DFT results

According to HSE06, trigonal barium silicide (biaxially strained by +1.5% in the (10-10) plane, cell otherwise fixed) (remark: without LO-TO splitting) has a maximum zone-center phonon frequency (no LO-TO splitting) of 401 cm⁻¹. In the lab, BaSi2 (orthorhombic, Pnma) shows a highest zone-centre phonon of 486 cm⁻¹ (film, Raman microscopy).

At the r2SCAN level, RaInO₆I (No. 149) (at the lattice parameters of RaAlO₆I) (remark: without LO-TO splitting) shows a maximum zone-center phonon frequency (no LO-TO splitting) of 753 cm⁻¹.

At the r2SCAN level, monoclinic copper germanium sulphide (No. 9) (remark: without LO-TO splitting) shows a maximum zone-center phonon frequency (no LO-TO splitting) of 398 cm⁻¹.

At the N12 level, RbZnAs (No. 129) (remark: without LO-TO splitting) shows a maximum zone-center phonon frequency (no LO-TO splitting) of 209 cm⁻¹.

At the r2SCAN level, MgHg2ZnS4 (R3m) (remark: without LO-TO splitting) shows a maximum zone-center phonon frequency (no LO-TO splitting) of 371 cm⁻¹.

At the HSE06 level, MgCd3S3Te (Pmn21) (remark: without LO-TO splitting) shows a maximum zone-center phonon frequency (no LO-TO splitting) of 335 cm⁻¹.

At the PET-OMat-S (machine-learned potential) level, BaSrSb (No. 129) (remark: without LO-TO splitting) shows a maximum zone-center phonon frequency (no LO-TO splitting) of 132 cm⁻¹.

At the PBEsol level, YB2C2 (I4/mcm) (remark: without LO-TO splitting) shows a maximum zone-center phonon frequency (no LO-TO splitting) of 1352 cm⁻¹.

At the r2SCAN level, K₂SiP₂ (No. 72) (remark: without LO-TO splitting) shows a maximum zone-center phonon frequency (no LO-TO splitting) of 485 cm⁻¹.

At the PET-OMat-S (machine-learned potential) level, NbOsBi (F-43m) (on the lattice of NbOsSb) (remark: without LO-TO splitting) shows a maximum zone-center phonon frequency (no LO-TO splitting) of 199 cm⁻¹.

At the vdW-DF2 level, WMo₂ (No. 69) (at the lattice parameters of NbMo₂) (remark: without LO-TO splitting) shows a maximum zone-center phonon frequency (no LO-TO splitting) of 203 cm⁻¹.

At the MACE-MPA-0 (machine-learned potential) level, Ba₂YZrO₆ (No. 12) (-1.2% biaxial strain parallel to (001)) (remark: without LO-TO splitting) shows a maximum zone-center phonon frequency (no LO-TO splitting) of 673 cm⁻¹.

At the r2SCAN level, wolframite-type ScNbO4 (P2/c) (+3% biaxial strain in the (001) plane) (remark: without LO-TO splitting) shows a maximum zone-center phonon frequency (no LO-TO splitting) of 791 cm⁻¹.

At the PBEsol level, ZrPdP (No. 189) (remark: without LO-TO splitting) shows a maximum zone-center phonon frequency (no LO-TO splitting) of 344 cm⁻¹.

According to PET-OMAD-S (machine-learned potential), MgPb3SnS5 (R3m) (remark: without LO-TO splitting) has a maximum zone-center phonon frequency (no LO-TO splitting) of 292 cm⁻¹.

According to MEAM (force field), FeCoNi₂ (No. 123) (-2% biaxial strain parallel to (001)) (remark: without LO-TO splitting) has a maximum zone-center phonon frequency (no LO-TO splitting) of 320 cm⁻¹.

According to HSE06, Pt₃Hg₂ (No. 164) (remark: without LO-TO splitting) has a maximum zone-center phonon frequency (no LO-TO splitting) of 163 cm⁻¹.

At the PBEsol level, MgTaIr₂ (No. 123) (remark: without LO-TO splitting) shows a maximum zone-center phonon frequency (no LO-TO splitting) of 311 cm⁻¹.

According to HSE06, In₃Se₂S₂ (No. 12) (remark: without LO-TO splitting) has a maximum zone-center phonon frequency (no LO-TO splitting) of 233 cm⁻¹.

According to r2SCAN, CsInI2 (R-3m) (remark: without LO-TO splitting) has a maximum zone-center phonon frequency (no LO-TO splitting) of 70 cm⁻¹.

At the PBEsol level, AZTS (No. 7) (remark: without LO-TO splitting) shows a maximum zone-center phonon frequency (no LO-TO splitting) of 342 cm⁻¹.

According to PBEsol, BaAg₂SiTe₃Se (No. 8) (remark: without LO-TO splitting) has a maximum zone-center phonon frequency (no LO-TO splitting) of 390 cm⁻¹.

At the PET-OMAD-S (machine-learned potential) level, Al₃PN₂ (No. 156) (remark: without LO-TO splitting) shows a maximum zone-center phonon frequency (no LO-TO splitting) of 713 cm⁻¹.

At the r2SCAN level, beta-NaFeO2-type magnesium silicon nitride (+1.2% [100] uniaxial strain) (remark: without LO-TO splitting) shows a maximum zone-center phonon frequency (no LO-TO splitting) of 966 cm⁻¹. In the lab, unstrained MgSiN2 (wurtzite-derived orthorhombic, Pna21) shows a highest zone-centre phonon of 1026 cm⁻¹ (powder, Raman).